DFT results

With LDA, we obtain for rhombohedral CdSSe3Zn3 (R3m) an a of 7.940 Å, a cell parameter along the c axis of 9.765 Å, a crystal density of 5.396 g/cm3 and an average nearest-neighbor distance of 2.383 Å.

With PBEsol, we obtain for orthorhombic ordered Hf0.5Ti0.5Si (Pmc21) an a of 3.697 Å, a unit-cell edge length b of 5.107 Å, a cell parameter along the c axis of 6.683 Å, a crystal density of 7.438 g/cm3, an average nearest-neighbor distance of 2.521 Å and a shortest center-to-vertex distance in the Hf coordination polyhedron of 2.612 Å.

Calculations on SnBiSbS4 (I-4m2) with PBE yield an a of 5.669 Å, a cell parameter along the c axis of 11.28 Å, a crystal density of 5.294 g/cm3, an average nearest-neighbor distance of 2.778 Å, a shortest center-to-vertex distance in the S coordination polyhedron of 2.724 Å and a maximum first-shell bond length around sulfur of 2.914 Å.

With PBE+D3(BJ), we obtain for monoclinic Cl2N2NbW (Cm) (-2.4% biaxial strain in the (100) plane) an a of 11.14 Å, a unit-cell edge length b of 3.003 Å, a cell parameter along the c axis of 5.206 Å, a crystal density of 7.254 g/cm3, an average nearest-neighbor distance of 2.167 Å and a shortest center-to-vertex distance in the W coordination polyhedron of 1.980 Å.

Calculations on hcp titanium with PBE yield an a of 2.934 Å, a cell parameter along the c axis of 4.641 Å, a crystal density of 4.595 g/cm3, an average nearest-neighbor distance of 2.873 Å, a shortest center-to-vertex distance in the Ti coordination polyhedron of 2.873 Å and a maximum first-shell bond length around titanium of 2.934 Å. In the lab, it shows a = 2.95, c = 4.683 Å (α, hcp) and a density of 4.5 g/cm³ (298 K).

Calculations on HfZrTiN3 (Imm2) (+1.5% uniaxial strain along [100]) with PBEsol yield an a of 3.182 Å, a unit-cell edge length b of 4.433 Å, a cell parameter along the c axis of 9.343 Å, a crystal density of 9.061 g/cm3, an average nearest-neighbor distance of 2.198 Å and a shortest center-to-vertex distance in the N coordination polyhedron of 2.192 Å.

With PBEsol, we obtain for wurtzite GaAs (P63mc) an a of 4.011 Å, a cell parameter along the c axis of 6.607 Å, a crystal density of 5.218 g/cm3 and an average nearest-neighbor distance of 2.461 Å. Experiment gives it a = 3.989, c = 6.564 Å (powder). Experiment gives GaAs (F-43m) a density of 5.32 g/cm³ (semi-insulating).

With r2SCAN, we obtain for monoclinic ordered CdTe0.5Se0.5 (Cm) an a of 16.59 Å, a unit-cell edge length b of 4.501 Å, a cell parameter along the c axis of 7.750 Å, a crystal density of 5.596 g/cm3, an average nearest-neighbor distance of 2.711 Å and a conventional-cell β of 117.8 °.

With PBE, we obtain for TaNbSe3 (P21/m) (+1.5% uniaxial strain along [010]) an a of 6.630 Å, a unit-cell edge length b of 3.485 Å, a cell parameter along the c axis of 9.226 Å, a crystal density of 8.210 g/cm3, an average nearest-neighbor distance of 2.586 Å and a shortest center-to-vertex distance in the Ta coordination polyhedron of 2.531 Å.

With PBEsol, we obtain for pyrite-type germanium dioxide (at 3 GPa) an a of 4.694 Å, a crystal density of 6.718 g/cm3, an average nearest-neighbor distance of 1.918 Å and a mean bond length between the Ge site and its 6 nearest neighbours of 1.918 Å. In the lab, GeO2 (phase not stated) at ambient pressure shows a density of 4.228 g/cm³ (298 K).

With PBE, we obtain for W4Ag (I4/mmm) an a of 3.256 Å, a cell parameter along the c axis of 15.61 Å, a crystal density of 16.93 g/cm3 and an average nearest-neighbor distance of 2.722 Å.

With PBE, we obtain for Sn4S7Se (R3m) an a of 7.532 Å, a cell parameter along the c axis of 18.22 Å, a crystal density of 4.331 g/cm3 and an average nearest-neighbor distance of 2.612 Å.